Relaxed structures from a DFT study of Ce on Si's site in Si3N4 (P31c)

They can include metastable forms and reference structures, such as a clean host or a free molecule. Learned potentials proposed many of the starting structures, and made any amorphous part.

A periodic cell (CeN48Si35, charge +1, atomic moments summing to 0.7 μB), relaxed in r2SCAN with forces of up to 0.31 eV/Å left:
84
Lattice="3.8763 -6.7139 5.6197 -7.7525 0 5.6197 -3.8763 -6.7139 -5.6197" pbc="T T T"
N -3.854 -6.72 -4.001
N -2.646 -8.851 -2.627
N -6.32 -6.731 -2.569
N -2.647 -4.557 -2.617
N -1.701 -11.278 -1.412
N -4.944 -9.373 -1.262
N -1.031 -6.368 -1.296
N -1.132 -2.633 -1.29
Si -3.495 -8.318 -1.22
N -3.869 -6.656 -1.211
N -8.766 -6.395 -1.246
Si -2.55 -5.545 -1.199
N -5.59 -4.413 -1.156
Si -5.498 -6.142 -1.148
Si -6.174 -9.574 -0.012
Si -7.951 -7.266 0.015
Si -0.238 -7.236 -0.022
Si -2.261 -2.912 -0.006
Si -5.199 -3.273 0.063
Ce -3.135 -10.918 0.211
N -2.67 -8.734 0.194
N -6.295 -6.781 0.223
N -2.641 -4.582 0.223
N -5.498 -9.054 1.526
N -8.754 -7.029 1.531
N -1.013 -7.025 1.521
N -1.657 -2.309 1.522
Si 0.253 -11.702 1.626
N -1.283 -10.97 1.65
Si -10.289 -7.832 1.616
Si -2.531 -7.841 1.632
Si -3.53 -5.015 1.649
N -4.995 -4.089 1.568
Si -1.597 -0.575 1.65
Si -5.463 -7.295 1.652
N -3.849 -6.705 1.673
N -3.842 -11.189 2.547
N -7.73 -4.482 2.489
N 0.043 -4.492 2.474
Si -7.951 -6.168 2.803
Si -0.177 -6.19 2.775
Si -6.162 -3.833 2.81
Si 1.633 -3.823 2.759
Si -9.089 -3.448 2.783
Si -1.301 -3.449 2.781
Si -4.08 -12.918 2.865
Si -5.237 -10.151 2.852
N -6.483 -11.331 3.03
Si -2.225 -10.518 2.961
N 1.411 -6.84 2.989
N -6.303 -6.697 3.02
N -2.587 -4.593 3.027
N -6.504 -2.143 3.019
N -2.617 -8.835 3.052
Si 2.305 -6.256 4.334
N -5.533 -4.402 4.333
N -4.976 -9.358 4.357
N -0.954 -6.355 4.364
Si -5.484 -6.131 4.44
Si -2.534 -5.584 4.44
Si -7.4 -1.742 4.441
Si -6.441 -12.303 4.472
Si -3.528 -8.407 4.468
N -3.846 -6.706 4.465
N -7.567 -8.804 5.089
N 0.035 -8.979 5.308
N -3.853 -2.234 5.277
Si -6.164 -9.627 5.613
Si -0.214 -7.324 5.616
Si -5.202 -3.274 5.595
N -6.575 -11.284 5.837
N -2.573 -8.793 5.845
N -6.318 -6.714 5.823
N 1.431 -6.706 5.818
N -2.569 -4.573 5.844
N -6.474 -2.127 5.825
N -5.509 -9.047 7.117
N -4.975 -4.084 7.113
Si -5.484 -7.327 7.214
N -0.994 -6.994 7.154
Si -2.538 -7.824 7.274
N -3.857 -6.709 7.256
Si -3.525 -5.014 7.254
N -3.829 -6.766 10.053

A periodic cell (CeN48Si35, charge +2), relaxed in r2SCAN with forces of up to 0.24 eV/Å left:
84
Lattice="3.8763 -6.7139 5.6197 -7.7525 0 5.6197 -3.8763 -6.7139 -5.6197" pbc="T T T"
N -3.852 -6.689 -4.015
N -2.63 -8.849 -2.644
N -6.333 -6.725 -2.577
N -2.68 -4.524 -2.631
N -1.717 -11.264 -1.399
Si -3.477 -8.284 -1.259
N -1.156 -6.441 -1.335
N -1.128 -2.626 -1.265
N -4.88 -9.383 -1.228
N -3.914 -6.647 -1.217
N -8.78 -6.376 -1.249
Si -2.619 -5.514 -1.224
N -5.601 -4.408 -1.16
Si -5.536 -6.137 -1.15
Si -0.87 -7.55 -0.059
Si -6.162 -9.577 -0.014
Si -7.974 -7.277 0.002
Si -2.26 -2.905 0.009
N -2.398 -8.548 0.106
Si -5.192 -3.277 0.072
Ce -3.132 -10.926 0.207
N -6.322 -6.79 0.215
N -2.662 -4.575 0.218
N -5.435 -9.057 1.502
N -8.766 -7.023 1.518
N -1.652 -2.291 1.534
Si 0.238 -11.662 1.604
N -1.314 -10.948 1.606
Si -10.295 -7.82 1.597
Si -5.493 -7.298 1.637
N -1.092 -6.969 1.558
N -5.009 -4.097 1.58
Si -1.597 -0.556 1.645
Si -2.582 -7.793 1.712
N -3.891 -6.692 1.672
Si -3.537 -5 1.657
N -3.839 -11.202 2.505
N 0.046 -4.484 2.459
N -7.735 -4.531 2.558
Si 1.629 -3.83 2.744
Si -5.215 -10.157 2.84
Si -7.975 -6.213 2.83
Si -0.172 -6.18 2.755
Si -6.169 -3.868 2.838
Si -9.065 -3.476 2.834
Si -1.288 -3.437 2.784
Si -4.092 -12.922 2.855
N -6.49 -11.3 3.019
Si -2.234 -10.532 2.951
N -2.631 -8.854 3.042
N -6.334 -6.755 3.014
N 1.415 -6.839 2.966
N -2.585 -4.568 3.032
N -6.496 -2.168 3.031
Si 2.304 -6.258 4.325
N -4.913 -9.405 4.354
N -3.816 -6.711 4.438
N -0.93 -6.325 4.362
Si -5.485 -6.217 4.413
Si -2.521 -5.575 4.436
N -5.556 -4.474 4.367
Si -7.392 -1.738 4.445
Si -6.453 -12.27 4.459
Si -3.506 -8.411 4.476
N 0.038 -8.973 5.318
N -3.849 -2.25 5.272
N -7.111 -8.251 5.371
Si -0.22 -7.318 5.613
Si -5.201 -3.3 5.588
Si -6.045 -9.588 5.65
N -6.256 -7.063 5.733
N -6.641 -11.19 5.791
N -2.556 -8.791 5.845
N 1.425 -6.679 5.815
N -2.553 -4.572 5.846
N -6.463 -2.134 5.823
N -4.984 -4.116 7.104
N -5.377 -9.1 7.161
Si -5.445 -7.393 7.245
N -0.999 -6.997 7.152
Si -3.517 -5.022 7.245
Si -2.53 -7.84 7.285
N -3.846 -6.714 7.259
N -3.825 -6.754 10.052

A periodic cell (CeN96Si71, charge +2), relaxed in r2SCAN with forces of up to 0.18 eV/Å left:
168
Lattice="0 13.4278 0 11.6288 6.7139 0 -3.8763 6.7139 -11.2395" pbc="T T T"
Si -2.182 10.562 -11.226
N -2.783 8.953 -11.073
N -2.41 13.09 -11.12
N 5.331 18.311 -11.137
N 1.292 11.349 -11.037
N 5.279 13.46 -11.047
N 1.278 15.567 -11.014
Ce 4.618 15.924 -11.027
N -2.623 18.008 -11.032
N 1.407 20.083 -11.03
N 5.072 22.279 -11.033
N 2.711 9.336 -9.715
N -1.577 11.06 -9.68
N 2.862 13.135 -9.713
N -1.155 16.025 -9.733
N 2.272 17.799 -9.733
N -1.038 19.827 -9.724
N 6.652 19.867 -9.678
N 6.059 24.553 -9.729
Si 1.315 12.304 -9.597
Si -1.612 12.777 -9.585
Si 6.135 12.853 -9.596
N 0.001 13.428 -9.61
N 7.749 13.442 -9.638
Si 0.317 15.12 -9.604
Si 7.983 15.177 -9.631
N 6.433 15.918 -9.616
Si -2.571 19.023 -9.618
Si 2.233 19.566 -9.601
N 3.839 20.159 -9.578
Si 4.182 21.856 -9.599
Si 5.152 19.063 -9.519
N 7.747 22.384 -8.775
N 0.014 8.917 -8.741
N 3.878 15.65 -8.707
Si -2.311 16.315 -8.46
Si 7.532 20.699 -8.461
Si -0.227 7.238 -8.439
Si 1.572 9.598 -8.433
Si -1.335 9.937 -8.419
Si 3.652 13.913 -8.381
Si 2.491 16.703 -8.388
Si 6.396 23.417 -8.442
N -2.458 13.441 -8.253
Si 5.494 16.312 -8.273
N -2.658 8.824 -8.248
N 1.219 11.287 -8.218
N 5.294 13.422 -8.2
N 1.24 15.533 -8.213
N -2.679 18.001 -8.241
N 5.048 17.984 -8.196
N 1.408 20.117 -8.212
N 5.116 22.263 -8.219
N -1.048 7.005 -6.92
N 2.189 9.014 -6.908
N -1.156 10.78 -6.906
N 6.585 10.803 -6.908
N 2.838 13.716 -6.881
N -1.688 15.732 -6.937
N 2.711 17.512 -6.884
N 6.727 20.448 -6.921
Si 2.241 7.284 -6.8
Si 0.311 11.706 -6.793
Si 8.061 11.713 -6.814
N -0.008 13.41 -6.8
N 7.741 13.41 -6.804
Si -1.636 13.998 -6.821
Si 6.117 13.971 -6.762
Si 1.301 14.533 -6.785
Si 9.049 14.539 -6.822
N 6.032 15.711 -6.787
Si 4.17 18.446 -6.758
N 3.875 20.141 -6.788
Si 5.197 21.267 -6.794
N 0 17.898 -5.961
N 3.872 11.171 -5.921
N 7.744 17.892 -5.932
Si -1.348 16.862 -5.667
Si -0.226 6.159 -5.647
Si 2.519 10.133 -5.621
Si 5.449 10.531 -5.621
Si 3.642 12.85 -5.598
Si 6.401 16.87 -5.564
Si 1.557 17.242 -5.61
Si 9.321 17.224 -5.646
Si 7.525 19.586 -5.648
N 1.419 6.679 -5.423
N 5.093 8.843 -5.401
N 1.247 11.299 -5.411
N 8.995 11.297 -5.437
N 5.285 13.374 -5.393
N 8.937 15.544 -5.431
N 1.209 15.552 -5.414
N 5.116 18.026 -5.397
N 9.171 20.108 -5.439
N -1.034 6.402 -4.12
N 2.708 9.309 -4.089
N 6.076 11.108 -4.079
N 2.831 13.109 -4.08
N -1.153 16.032 -4.143
N 6.591 16.039 -4.063
N 2.19 17.821 -4.095
N 9.975 17.794 -4.138
N 6.71 19.845 -4.115
Si 2.238 6.128 -4
N 3.869 6.713 -3.977
Si 4.188 8.412 -3.985
Si 1.311 12.277 -3.979
Si 9.069 12.306 -4.036
Si 6.115 12.844 -3.971
N -0.005 13.407 -3.985
N 7.747 13.421 -3.988
Si 0.315 15.109 -3.999
Si 8.059 15.126 -4
Si 5.187 19.027 -3.987
Si 10.005 19.516 -4.044
N 3.882 15.654 -3.167
N -0.02 8.919 -3.099
N 7.763 8.929 -3.147
Si 7.549 7.231 -2.854
Si 9.346 9.59 -2.885
Si -0.249 7.23 -2.814
Si 1.561 9.552 -2.81
Si 6.428 9.971 -2.836
Si 3.634 13.98 -2.819
Si 5.439 16.32 -2.814
Si 2.541 16.685 -2.83
Si 10.279 16.702 -2.835
N 1.402 6.716 -2.625
N 5.128 8.846 -2.592
N 1.22 11.248 -2.601
N 8.971 11.285 -2.647
N 5.27 13.428 -2.59
N 1.239 15.546 -2.617
N 8.964 15.597 -2.621
N 5.124 18.014 -2.606
N 9.144 20.022 -2.649
N 9.888 8.876 -1.405
N 2.82 4.018 -1.287
N 6.781 7.089 -1.259
Si 10.037 7.166 -1.3
N 2.169 8.962 -1.26
Si 8.121 11.856 -1.264
N 10.462 13.696 -1.342
N 2.832 13.768 -1.27
N 6.016 15.748 -1.268
N 10.47 17.529 -1.296
Si 4.23 5.005 -1.189
N 3.903 6.71 -1.192
Si 2.237 7.213 -1.21
Si 5.19 7.844 -1.186
N 6.715 10.755 -1.227
Si 0.339 11.692 -1.184
N 0.03 13.392 -1.189
N 7.691 13.495 -1.214
Si 6.062 14.024 -1.174
Si 1.29 14.588 -1.175
Si 9.001 14.616 -1.219
N 0.622 5.174 -0.274
N 3.871 11.178 -0.339
N 7.767 17.882 -0.337
Si 10.745 12.589 -0.062
Si 7.511 6.103 -0.015
Si 2.514 10.125 -0.019
Si 5.432 10.561 -0.011
Si 3.627 12.877 -0.015
Si 6.401 16.86 -0.003
Si 9.343 17.235 -0.015

A periodic cell (CeN96Si71, charge +1, atomic moments summing to 0.7 μB), relaxed in r2SCAN with forces of up to 0.25 eV/Å left:
168
Lattice="0 13.4278 0 11.6288 6.7139 0 -3.8763 6.7139 -11.2395" pbc="T T T"
Si -0.225 19.6 -11.238
Si 2.521 23.572 -11.225
N -2.723 8.858 -11.018
N 1.275 11.339 -11.02
N -2.462 13.438 -11.018
N 5.283 13.438 -11.036
N 1.265 15.566 -11.007
Ce 4.601 15.937 -11.013
N -2.623 18.009 -11.019
N 5.05 18.112 -11.036
N 1.435 20.09 -11.021
N 5.085 22.273 -11.01
N 2.716 9.333 -9.698
N -1.698 11.111 -9.714
N 2.86 13.135 -9.7
N -1.144 16.048 -9.716
N 2.227 17.802 -9.705
N -1.026 19.825 -9.71
N 6.734 19.82 -9.705
N 6.059 24.544 -9.716
Si 1.31 12.308 -9.586
Si -1.639 12.844 -9.603
Si 6.132 12.845 -9.583
N 0 13.431 -9.596
N 7.748 13.417 -9.612
Si 0.317 15.126 -9.591
Si 7.981 15.148 -9.609
N 6.444 15.893 -9.592
Si -2.561 19.019 -9.604
Si 5.207 19.014 -9.598
Si 2.266 19.566 -9.589
N 3.883 20.149 -9.562
Si 4.19 21.844 -9.583
N -0.006 8.946 -8.752
N 7.751 22.377 -8.754
N 3.884 15.66 -8.68
Si -0.224 7.259 -8.435
Si 1.562 9.601 -8.428
Si -1.369 9.974 -8.447
Si 3.654 13.927 -8.37
Si -2.305 16.314 -8.444
Si 2.494 16.709 -8.376
Si 7.534 20.688 -8.433
Si 6.404 23.415 -8.429
Si 5.509 16.326 -8.265
N -2.662 8.831 -8.231
N 1.211 11.292 -8.211
N -2.454 13.448 -8.218
N 5.291 13.416 -8.186
N 1.244 15.532 -8.199
N -2.67 18 -8.224
N 5.093 18.005 -8.184
N 1.421 20.149 -8.211
N 5.124 22.263 -8.205
N -1.036 7.022 -6.907
N 2.178 9.023 -6.9
N -1.168 10.796 -6.915
N 6.592 10.807 -6.897
N 2.839 13.72 -6.869
N -1.682 15.738 -6.917
N 2.72 17.526 -6.874
N 6.722 20.442 -6.903
Si 2.242 7.292 -6.785
Si 0.304 11.714 -6.788
Si 8.068 11.719 -6.799
N -0.006 13.419 -6.783
N 7.747 13.417 -6.793
Si -1.635 14.004 -6.798
Si 6.12 13.976 -6.753
Si 1.305 14.539 -6.769
Si 9.056 14.549 -6.808
N 6.031 15.713 -6.769
Si 4.193 18.454 -6.763
N 3.875 20.148 -6.77
Si 5.196 21.267 -6.784
N 3.874 11.178 -5.925
N 0.006 17.908 -5.95
N 7.742 17.891 -5.915
Si -0.225 6.168 -5.629
Si 2.519 10.147 -5.623
Si 5.45 10.534 -5.617
Si 3.648 12.856 -5.591
Si -1.343 16.872 -5.65
Si 9.321 17.227 -5.64
Si 1.565 17.252 -5.599
Si 7.522 19.583 -5.628
Si 6.397 16.869 -5.546
N 1.421 6.687 -5.403
N 5.097 8.847 -5.394
N 1.244 11.311 -5.406
N 9.003 11.308 -5.42
N 5.291 13.377 -5.381
N 8.939 15.548 -5.413
N 1.211 15.561 -5.398
N 5.113 18.026 -5.378
N 9.166 20.113 -5.418
N -1.03 6.407 -4.096
N 2.721 9.324 -4.095
N 6.07 11.105 -4.075
N 2.839 13.115 -4.072
N -1.151 16.045 -4.127
N 2.179 17.827 -4.074
N 9.977 17.793 -4.131
N 6.705 19.839 -4.096
Si 2.237 6.134 -3.973
N 3.868 6.715 -3.964
Si 4.19 8.412 -3.981
Si 1.311 12.294 -3.974
Si 9.072 12.303 -4.003
Si 6.122 12.841 -3.962
N -0.011 13.416 -3.977
N 7.75 13.422 -3.979
Si 0.311 15.119 -3.979
Si 8.066 15.124 -3.973
N 6.6 16.052 -4.035
Si 5.178 19.023 -3.965
Si 9.999 19.516 -4.026
N 0.006 8.939 -3.126
N 7.766 8.929 -3.126
N 3.877 15.664 -3.128
Si 9.355 9.598 -2.854
Si 7.545 7.231 -2.836
Si -0.227 7.255 -2.811
Si 1.578 9.584 -2.823
Si 6.419 9.967 -2.826
Si 3.644 13.982 -2.801
Si 5.438 16.324 -2.788
Si 2.521 16.691 -2.804
Si 10.291 16.694 -2.831
N 1.421 6.74 -2.592
N 5.127 8.826 -2.587
N 1.219 11.268 -2.599
N 8.955 11.286 -2.62
N 5.287 13.438 -2.581
N 1.242 15.526 -2.596
N 9 15.561 -2.6
N 5.095 18.016 -2.576
N 9.135 20.005 -2.629
N 9.894 8.856 -1.4
N 2.745 4.057 -1.264
Si 10.035 7.163 -1.285
N 2.208 9.025 -1.287
N 2.845 13.749 -1.262
N 10.581 13.761 -1.281
N 6.029 15.748 -1.252
N 10.476 17.513 -1.286
Si 4.189 5.003 -1.159
N 3.881 6.711 -1.155
N 6.769 7.071 -1.248
Si 2.244 7.292 -1.172
Si 5.185 7.836 -1.172
N 6.659 10.758 -1.249
Si 0.339 11.686 -1.172
Si 8.101 11.823 -1.214
N 0.026 13.376 -1.181
N 7.733 13.487 -1.203
Si 6.101 14.023 -1.166
Si 1.298 14.557 -1.157
Si 9.066 14.583 -1.177
N 0.152 4.615 -0.538
N 3.874 11.193 -0.323
N 7.765 17.877 -0.318
Si 1.56 3.807 -0.007
Si 7.515 6.102 0
Si 2.525 10.146 -0.007
Si 5.428 10.562 -0.001
Si 11.381 12.896 -0.009
Si 9.344 17.228 -0.003

A periodic cell (CeN48Si35, charge +2), relaxed in HSE06 with forces of up to 0.24 eV/Å left:
84
Lattice="3.8763 -6.7139 5.6197 -7.7525 0 5.6197 -3.8763 -6.7139 -5.6197" pbc="T T T"
N -3.853 -6.691 -4.014
N -2.636 -8.851 -2.645
N -6.334 -6.717 -2.575
N -2.676 -4.523 -2.63
N -1.755 -11.275 -1.396
Si -3.476 -8.287 -1.256
N -1.163 -6.445 -1.336
N -1.132 -2.619 -1.264
N -4.87 -9.395 -1.222
N -3.913 -6.651 -1.217
N -8.778 -6.375 -1.249
Si -2.622 -5.514 -1.224
N -5.597 -4.409 -1.159
Si -5.535 -6.139 -1.147
Si -0.868 -7.55 -0.06
Si -6.155 -9.577 -0.007
Si -7.975 -7.28 0.003
Si -2.261 -2.9 0.012
N -2.393 -8.552 0.108
Si -5.187 -3.276 0.074
Ce -3.081 -10.918 0.216
N -6.322 -6.795 0.214
N -2.67 -4.569 0.214
N -5.433 -9.052 1.505
N -8.766 -7.021 1.517
N -1.651 -2.289 1.538
Si 0.246 -11.666 1.605
N -1.316 -10.956 1.611
Si -10.293 -7.82 1.596
Si -5.494 -7.294 1.638
N -1.097 -6.971 1.557
N -5.012 -4.098 1.58
Si -2.586 -7.79 1.713
N -3.891 -6.689 1.671
Si -3.538 -4.997 1.657
Si -1.597 -0.555 1.65
N 0.041 -4.487 2.444
N -3.835 -11.205 2.482
N -7.736 -4.53 2.566
Si 1.612 -3.832 2.732
Si -5.209 -10.155 2.834
Si -7.979 -6.21 2.831
Si -0.179 -6.176 2.753
Si -6.169 -3.872 2.843
Si -9.062 -3.471 2.833
Si -1.283 -3.44 2.784
Si -4.095 -12.924 2.853
N -6.482 -11.303 3.017
Si -2.236 -10.537 2.958
N -2.635 -8.86 3.038
N 1.411 -6.832 2.957
N -6.335 -6.747 3.013
N -2.581 -4.568 3.03
N -6.502 -2.172 3.031
Si 2.294 -6.273 4.321
N -4.91 -9.408 4.35
N -3.812 -6.712 4.437
N -0.928 -6.323 4.363
Si -5.482 -6.219 4.413
Si -2.519 -5.572 4.437
N -5.55 -4.475 4.37
Si -7.393 -1.736 4.445
Si -6.45 -12.269 4.46
Si -3.504 -8.412 4.474
N 0.039 -8.966 5.325
N -3.843 -2.253 5.282
N -7.104 -8.243 5.366
Si -6.045 -9.581 5.645
Si -0.228 -7.314 5.618
Si -5.196 -3.302 5.593
N -6.253 -7.068 5.729
N -6.647 -11.184 5.786
N -2.552 -8.792 5.843
N 1.418 -6.668 5.822
N -2.559 -4.569 5.845
N -6.456 -2.129 5.819
N -4.985 -4.119 7.112
N -5.379 -9.099 7.157
Si -5.446 -7.393 7.239
N -1.004 -7.002 7.157
Si -3.514 -5.025 7.244
Si -2.534 -7.844 7.285
N -3.847 -6.715 7.262
N -3.831 -6.749 10.051

A periodic cell (CeN48Si35, charge +1, net moment 1 μB), relaxed in HSE06 with forces of up to 0.16 eV/Å left:
84
Lattice="3.8763 -6.7139 5.6197 -7.7525 0 5.6197 -3.8763 -6.7139 -5.6197" pbc="T T T"
N -3.855 -6.715 -4
N -2.652 -8.856 -2.629
N -6.322 -6.722 -2.568
N -2.642 -4.559 -2.621
N -1.731 -11.286 -1.399
N -4.932 -9.386 -1.254
N -1.037 -6.374 -1.294
N -1.135 -2.627 -1.287
Si -3.497 -8.32 -1.219
N -3.868 -6.656 -1.21
N -8.765 -6.394 -1.248
Si -2.551 -5.541 -1.199
N -5.589 -4.411 -1.154
Si -5.498 -6.141 -1.146
Si -6.166 -9.574 -0.007
Si -7.954 -7.271 0.014
Si -0.237 -7.24 -0.025
Si -2.261 -2.905 -0.001
Si -5.192 -3.271 0.067
Ce -3.104 -10.908 0.215
N -2.678 -8.753 0.198
N -6.296 -6.788 0.222
N -2.647 -4.575 0.222
N -5.494 -9.052 1.528
N -8.756 -7.024 1.53
N -1.012 -7.024 1.516
N -1.658 -2.302 1.527
Si 0.25 -11.696 1.626
N -1.296 -10.971 1.637
Si -10.29 -7.83 1.617
Si -2.531 -7.842 1.629
N -4.993 -4.091 1.57
Si -5.463 -7.295 1.654
N -3.847 -6.705 1.672
Si -3.528 -5.014 1.652
Si -1.598 -0.568 1.652
N -3.837 -11.191 2.52
N -7.73 -4.482 2.496
N 0.041 -4.493 2.465
Si -5.228 -10.152 2.847
Si -7.955 -6.166 2.806
Si -0.183 -6.186 2.776
Si -6.161 -3.839 2.814
Si 1.624 -3.83 2.758
Si -9.084 -3.446 2.786
Si -1.294 -3.447 2.784
Si -4.083 -12.914 2.86
N -6.474 -11.333 3.028
Si -2.225 -10.524 2.961
N -2.618 -8.841 3.048
N 1.405 -6.842 2.981
N -6.305 -6.69 3.018
N -2.58 -4.592 3.027
N -6.51 -2.149 3.019
Si 2.294 -6.266 4.329
N -5.529 -4.404 4.336
N -4.968 -9.364 4.356
N -0.951 -6.347 4.366
Si -5.481 -6.134 4.439
Si -2.53 -5.578 4.444
Si -7.399 -1.74 4.443
Si -6.442 -12.304 4.471
Si -3.523 -8.405 4.464
N -3.84 -6.705 4.464
N -7.566 -8.806 5.081
N 0.037 -8.969 5.319
N -3.846 -2.237 5.285
Si -6.161 -9.625 5.608
Si -0.22 -7.314 5.622
Si -5.194 -3.275 5.598
N -6.581 -11.28 5.832
N -2.567 -8.791 5.842
N -6.32 -6.719 5.818
N 1.424 -6.69 5.825
N -2.575 -4.568 5.846
N -6.466 -2.124 5.824
N -5.504 -9.054 7.111
N -4.98 -4.091 7.116
Si -5.486 -7.332 7.207
N -1 -6.997 7.159
Si -2.542 -7.826 7.277
N -3.861 -6.711 7.259
Si -3.524 -5.016 7.254
N -3.835 -6.764 10.052

A periodic cell (CeN48Si35, charge +2), relaxed in DD-RSH-CAM with forces of up to 0.10 eV/Å left:
84
Lattice="3.8763 -6.7139 5.6197 -7.7525 0 5.6197 -3.8763 -6.7139 -5.6197" pbc="T T T"
N -3.851 -6.691 -4.017
N -2.648 -8.857 -2.655
N -6.331 -6.71 -2.579
N -2.665 -4.535 -2.635
N -1.761 -11.282 -1.406
Si -3.478 -8.283 -1.265
N -1.164 -6.445 -1.332
N -1.135 -2.618 -1.262
N -4.862 -9.405 -1.217
N -3.915 -6.65 -1.221
N -8.779 -6.379 -1.248
Si -2.623 -5.516 -1.226
N -5.595 -4.406 -1.154
Si -5.536 -6.137 -1.148
Si -0.865 -7.543 -0.055
Si -6.157 -9.581 -0.005
Si -7.974 -7.28 0.007
Si -2.265 -2.899 0.015
N -2.394 -8.542 0.103
Si -5.188 -3.273 0.079
Ce -3.039 -10.904 0.222
N -6.32 -6.8 0.209
N -2.683 -4.566 0.208
N -5.435 -9.058 1.507
N -8.765 -7.022 1.522
N -1.651 -2.289 1.54
Si 0.247 -11.666 1.604
N -1.309 -10.949 1.624
Si -10.292 -7.82 1.592
Si -5.495 -7.298 1.635
N -1.098 -6.976 1.562
N -5.013 -4.096 1.584
Si -1.596 -0.554 1.647
Si -2.587 -7.788 1.714
N -3.893 -6.691 1.667
Si -3.541 -4.998 1.655
N 0.037 -4.49 2.441
N -3.832 -11.207 2.493
N -7.736 -4.529 2.582
Si 1.607 -3.839 2.727
Si -5.205 -10.161 2.839
Si -7.979 -6.208 2.835
Si -0.179 -6.177 2.757
Si -6.171 -3.871 2.845
Si -9.062 -3.472 2.837
Si -1.283 -3.443 2.782
Si -4.095 -12.921 2.857
N -6.475 -11.312 3.009
Si -2.236 -10.539 2.965
N -2.649 -8.864 3.033
N 1.412 -6.829 2.953
N -6.331 -6.737 3.007
N -2.575 -4.577 3.023
N -6.516 -2.174 3.024
Si 2.293 -6.27 4.316
N -4.914 -9.407 4.353
N -3.812 -6.714 4.432
N -0.926 -6.317 4.369
Si -5.48 -6.217 4.409
Si -2.52 -5.574 4.434
N -5.546 -4.472 4.368
Si -7.394 -1.735 4.443
Si -6.452 -12.27 4.456
Si -3.507 -8.413 4.473
N 0.038 -8.964 5.341
N -3.842 -2.251 5.296
N -7.102 -8.235 5.374
Si -6.049 -9.579 5.648
Si -0.225 -7.311 5.625
Si -5.191 -3.3 5.592
N -6.239 -7.074 5.725
N -6.654 -11.183 5.781
N -2.549 -8.786 5.838
N 1.42 -6.668 5.82
N -2.575 -4.569 5.838
N -6.448 -2.122 5.811
N -4.989 -4.119 7.108
N -5.387 -9.101 7.162
Si -5.445 -7.395 7.239
N -1.003 -7.003 7.161
Si -3.519 -5.026 7.243
Si -2.534 -7.843 7.282
N -3.848 -6.717 7.258
N -3.833 -6.75 10.047

A periodic cell (CeN48Si35, charge +1, net moment 1 μB), relaxed in DD-RSH-CAM with forces of up to 0.31 eV/Å left:
84
Lattice="3.8763 -6.7139 5.6197 -7.7525 0 5.6197 -3.8763 -6.7139 -5.6197" pbc="T T T"
N -3.852 -6.717 -4.004
N -2.667 -8.863 -2.637
N -6.32 -6.713 -2.573
N -2.631 -4.573 -2.624
N -1.745 -11.293 -1.407
N -4.932 -9.398 -1.255
N -1.033 -6.376 -1.289
N -1.137 -2.626 -1.284
Si -3.503 -8.322 -1.222
N -3.872 -6.659 -1.217
N -8.766 -6.394 -1.245
Si -2.552 -5.549 -1.2
N -5.591 -4.407 -1.154
Si -5.499 -6.137 -1.148
Si -6.17 -9.576 -0.004
Si -7.951 -7.269 0.018
Si -0.23 -7.231 -0.016
Si -2.266 -2.907 0
Si -5.194 -3.269 0.069
Ce -3.06 -10.883 0.218
N -2.687 -8.747 0.195
N -6.291 -6.794 0.217
N -2.661 -4.574 0.214
N -5.499 -9.057 1.53
N -8.753 -7.024 1.534
N -1.014 -7.024 1.522
N -1.66 -2.302 1.526
Si 0.253 -11.7 1.627
N -1.288 -10.97 1.65
Si -10.288 -7.831 1.616
Si -2.533 -7.842 1.622
Si -3.533 -5.016 1.648
N -4.996 -4.088 1.571
Si -5.462 -7.297 1.65
N -3.847 -6.705 1.67
Si -1.595 -0.567 1.651
N -3.836 -11.191 2.528
N -7.729 -4.483 2.515
N 0.034 -4.494 2.46
Si -7.954 -6.165 2.811
Si -0.179 -6.185 2.778
Si -6.162 -3.837 2.816
Si 1.614 -3.838 2.753
Si -1.298 -3.452 2.778
Si -9.083 -3.449 2.791
Si -4.084 -12.913 2.864
Si -5.228 -10.153 2.852
N -6.47 -11.34 3.02
Si -2.224 -10.522 2.964
N -2.63 -8.84 3.042
N 1.408 -6.839 2.978
N -6.3 -6.682 3.013
N -2.576 -4.603 3.019
N -6.522 -2.15 3.012
Si 2.293 -6.265 4.326
N -5.526 -4.401 4.334
N -4.965 -9.369 4.362
N -0.947 -6.338 4.371
Si -5.48 -6.131 4.438
Si -2.534 -5.58 4.441
Si -7.399 -1.739 4.44
Si -6.444 -12.303 4.467
Si -3.523 -8.406 4.463
N -3.841 -6.707 4.46
N -7.55 -8.796 5.099
N 0.035 -8.969 5.332
N -3.846 -2.233 5.299
Si -6.152 -9.63 5.617
Si -0.22 -7.316 5.626
Si -5.191 -3.274 5.596
N -6.588 -11.28 5.828
N -2.562 -8.783 5.839
N -6.312 -6.72 5.815
N 1.425 -6.697 5.822
N -2.588 -4.567 5.841
N -6.456 -2.115 5.817
N -5.5 -9.054 7.117
N -4.986 -4.088 7.115
Si -5.485 -7.331 7.207
N -0.998 -6.996 7.161
Si -2.541 -7.824 7.274
N -3.86 -6.711 7.255
Si -3.531 -5.016 7.253
N -3.837 -6.765 10.048
